DFT results

r2SCAN run on cubic perovskite FeO3Sr (Pm-3m) finished: max. atomic moment = 3.21 μB, magnetization = 0.82 T, modulus of the electron spin polarization P(E_F) = 13 %, E(lowest non-FM order) − E(FM) = 7 meV per magnetic atom; vs measured: ordered moment = 2.7 μB (cubic perovskite, for Fe, 77 K, stoichiometric, helical order), saturation moment per atom = 0.7 μB (in a saturating field, 4 K, pulsed-field magnetization along [111])